DFT results

| compound | space group | system | functional | remark | result | measured |
|---|---|---|---|---|---|---|
| GaAl2PAs2 | I-4m2 | (001)-plane biaxial strain: +1.2% | PBEsol | - | mean atomic volume 22.2 Å3/atom | - |
| Cd4SnSe3Te2 | R3m | using the Pb4SnSe3Te2 cell parameters | PBEsol | doubtful: a control may not isolate what it is meant to, or may not be quite as described | minimum optical phonon frequency ω_min at the Γ point (imaginary modes negative) -38.40 cm^-1 | - |
| BaFeRhP2 | I-4m2 | - | r2SCAN | - | minimum optical phonon frequency ω_min at the Γ point (imaginary modes negative) 86.10 cm^-1 | - |
| Sr2CaLaIr | P4/mmm | - | r2SCAN | - | phonon-induced electrical resistivity parallel to the basal plane at 300 K 27.27 μΩ-cm; e-ph resistivity at 300 K (I ∥ c) 33.37 μΩ-cm; λep 0.175; conduction-electron mean free path at 300 K 10.40 nm | - |
| CsClF6 | R-3 | - | optB88-vdW | - | calculated Eg (direct) 3.244 eV | - |
| TiAlSb | P4/nmm | - | PBEsol | - | minimum optical phonon frequency ω_min at the Γ point (imaginary modes negative) 75.97 cm^-1; phonon-induced electrical resistivity parallel to the basal plane at 300 K 27.07 μΩ-cm; e-ph resistivity at 300 K (I ∥ c) 62.65 μΩ-cm; λep 0.585; conduction-electron mean free path at 300 K 3.737 nm | - |
| MoB2 | P63/mmc | - | LDA | - | DOS near EF (about ±0.4 eV) 0.266 states/eV per atom | - |
| NiCuGaAl | F-43m | - | HSE06 | - | calculated band gap 0.00 eV | - |
| GaAl2As3 | C222 | - | PBEsol | - | longitudinal sound velocity vl (polycrystalline) 5.442 km/s; isotropic aggregate VS 3.096 km/s; ΘD (elastic) 361.4 K | - |
| MgTiO3 | Cmc21 | - | PBEsol | doubtful: two programs disagree under PBEsol | static dielectric constant ε0 335.4 | MgTiO3 (R-3): static permittivity = 16 |
| MnFe2Co3 | P4/mmm | - | LDA | - | magnetic moment 2.31 μB/atom | - |
| Mg4Zn3Ga | P4/mmm | - | SevenNet-l3i5 (machine-learned potential) | - | G_Hill 6.98 GPa; aggregate Young's modulus Y (VRH) 19.96 GPa; second-order elastic constant C11 51.27 GPa; second-order elastic constant C12 46.30 GPa; second-order elastic constant C13 46.96 GPa; second-order elastic constant C33 47.94 GPa | - |
| Ca2CuO3 | Immm | uniaxial [100] strain of -3% | HSEsol | - | minimum optical phonon frequency ω_min at the Γ point (imaginary modes negative) 163.7 cm^-1 | - |
| Zn5S4Te | I-4m2 | - | TM | doubtful: the cell isn't fully relaxed | electron effective mass 0.17 m_0 | - |
| D03 Fe3Ga | - | - | HSE06 | - | mean atomic volume 12.9 Å3/atom | Fe3Ga (Pm-3m): volume = 12.45 Å³/atom (diffraction) |
| AlGa3GeO8 | Cm | - | SevenNet-l3i5 (machine-learned potential) | - | enthalpy of formation -2.03 eV per atom | - |
| Hg3Zn3S4Te2 | Cm | - | Stillinger-Weber (force field) | - | ΘD (elastic) 232.0 K | - |
| Hg3ZnS4 | Amm2 | external pressure of 2 GPa | HISS | - | calculated band gap 1.40 eV | - |
| LaOsSi3 | I4mm | -1% biaxial strain in the (001) plane | SCAN | - | calculated band gap 0.00 eV | - |
| NbVC | I-42d | - | PET-MAD-S 1.6 (machine-learned potential) | - | G_Hill 100.3 GPa; aggregate Young's modulus Y (VRH) 265.0 GPa; second-order elastic constant C11 465.4 GPa; second-order elastic constant C12 84.19 GPa; second-order elastic constant C13 175.1 GPa; second-order elastic constant C33 421.0 GPa | - |
| Pd10ZnHg | C2/m | - | MACE-MPA-0 (machine-learned potential) | - | mean atomic volume 15.8 Å3/atom | - |
| Na2MgSnSe4 | I-4 | - | r²SCAN+D3(BJ)-ATM | - | reciprocal of the direction-averaged inverse hole effective mass 0.650 m_0 | - |
| La2O3 | Pnma | - | r²SCAN+D3(BJ)-ATM | - | calculated band gap 2.87 eV | La2O3 (P-3m1): band gap = 6.0 eV |
| KNa3Pt2H4 | P-4m2 | - | r2SCAN | - | mean atomic volume 18.5 Å3/atom | - |
| In3AuSb4 | I-42m | - | WC | - | minimum optical phonon frequency ω_min at the Γ point (imaginary modes negative) 31.54 cm^-1 | - |
| Cu2GaBSe4 | I-4 | - | HSE06 | - | electron effective mass 0.15 m_0 | - |
| MgZn3Se2Te2 | P3m1 | external pressure of 2 GPa | HSE06 | - | mean atomic volume 26.1 Å3/atom | - |
| ferroelectric orthorhombic HfO2 | - | - | r2SCAN | - | maximum distance from O to its first-shell neighbors 2.244 Å | - |
| AuAlS2 | Pccm | - | HSE06+D3 | - | mean atomic volume 22.7 Å3/atom | - |
| Ba2MgS2Cl2 | I4/mmm | - | PBEsol | - | mean clamped-ion dielectric constant 4.154; zero-frequency electronic refractive index (directional average) 2.038 | - |
| Zr6AlGa2N3 | C2/m | - | r2SCAN | without LO-TO splitting | highest phonon wavenumber at q = 0 (without LO–TO splitting) 509 cm^-1 | - |
| cinnabar-type HgO | - | +4.5% biaxial (11-20) strain at constant perpendicular cell length | BLYP+D3 | - | minimum optical phonon frequency ω_min at the Γ point (imaginary modes negative) 43.84 cm^-1 | - |